DFT results

formula & space group & case & functional & remark & magnetic moment [μB per atom] & expt. \\
\hline
tetragonal SrMnBi$_{2}$ & P4/nmm & - & PBE & - & 0.00 & - \\
orthorhombic GdAuIn$_{4}$ & Cmcm & - & PBE+U & - & 0.00 & - \\
BaFe2SnO6 & P4/mmm & - & PBE & - & 0.67 & - \\
rhombohedral CoNi$_{2}$TeO$_{6}$ & R3 & - & HSE06 & - & 0.30 & - \\
cubic Fe$_{3}$Co & Pm$\bar{3}$m & on the lattice of Fe3Pt & PBEsol & - & 2.38 & unstrained Fe3Co (phase not stated): saturation moment per atom 2.5 μB (approximate peak value of Fe-Co alloys near this composition) \\
hexagonal Y$_{3}$TiO$_{6}$ & P$\bar{6}$2m & +1.5% biaxial strain in the (0001) plane & r2SCAN & - & 0.08 & - \\
MnFeP2S6 & - & sheet & HSE06 & - & 0.90 & - \\
tetragonal Ru$_{2}$Co$_{2}$PtAl$_{5}$ & P4mm & +2.4% uniaxial strain along [001], other dimensions held & PBE & - & 0.03 & - \\
trigonal Cr$_{2}$PtSe$_{2}$Te$_{4}$ & P3m1 & +3% biaxial strain in the (0001) plane & optB88-vdW & - & 0.59 & - \\
triclinic lithium manganese(III) oxide & P$\bar{1}$ & -4.5% biaxial strain in the (001) plane & HSE06 & - & 0.00 & - \\
orthorhombic CoPdNi$_{2}$ & Pmm2 & - & PBE & - & 0.87 & - \\
manganese aluminum boride MAB phase & - & -2.4% uniaxial strain along [100] & PBE & - & 0.17 & - \\
copper(II) chloride & - & ultrathin sheet, +3% uniaxial strain in its plane, at right angles to a shortest lattice vector & PBE & doubtful & 0.04 & - \\
trigonal MnWSb$_{2}$ & P$\bar{3}$m1 & on the lattice of VWSb2 & LAK & - & 0.40 & - \\
tetragonal BaYMn$_{2}$O$_{5}$ & P4/mmm & +1.2% uniaxial strain along [001] & PBEsol & not the ground state & 0.90 & unstrained BaYMn2O5 (P4/nmm): saturation moment per atom 0.1056 μB (powder, magnetization) \\
orthorhombic MnZnTiO$_{4}$ & Imma & +0.75% uniaxial strain along [001] & PBE & - & 0.70 & - \\
cubic Cs$_{2}$TlNiF$_{6}$ & Fm$\bar{3}$m & - & r2SCAN & - & 0.10 & - \\
NiO & R-3m & -2.4% uniaxial strain along [0001] & PBEsol & - & 0.00 & - \\
tetragonal CoPdNi & I4mm & - & PBE & - & 0.92 & - \\
orthorhombic sodium cobalt oxide & Pmmn & -1% uniaxial strain along [001] & PBE & - & 0.50 & - \\
rhombohedral Li$_{3}$Fe$_{3}$TeO$_{8}$ & R$\bar{3}$m & -0.8% uniaxial strain along [0001] & r2SCAN+rVV10 & - & 0.87 & - \\
MnNiTi2O6 & R3 & - & PBEsol & not the ground state; doubtful & 0.69 & - \\
rhombohedral manganese carbonate & R$\bar{3}$c & on the lattice of ZnCO3 & PBEsol & - & 1.00 & - \\
tetragonal Cu$_{6}$RuPdN$_{2}$ & P4/mmm & - & PBE & - & 0.18 & - \\
hexagonal Cu$_{2}$NiSe$_{3}$ & P$\bar{6}$m2 & at 4.5 GPa & rVV10 & doubtful & 0.09 & - \\
tetragonal NaMnVF$_{6}$ & P4$_{2}$nm & - & HSEsol & - & 0.78 & - \\
monoclinic cuprous chromite & C2/m & -1% biaxial strain in the (001) plane & PW91 & - & 0.00 & - \\
Ni8CO & P4/mmm & spins alternating (100) planes & PBEsol & - & 0.23 & - \\
rhombohedral manganese selenide & R$\bar{3}$m & -2% biaxial strain in the (11-20) plane & HSEsol & - & 0.00 & - \\
layered LiCrO2 & R-3m & - & PBEsol & not the ground state & 0.75 & - \\
monoclinic MgEu$_{2}$CdP$_{3}$ & C2/m & - & PBE+U & - & 2.00 & - \\
monoclinic MnMoGe$_{2}$ & P2$_{1}$ & +2% biaxial strain in the (001) plane, other dimensions held & LDA & - & 0.60 & - \\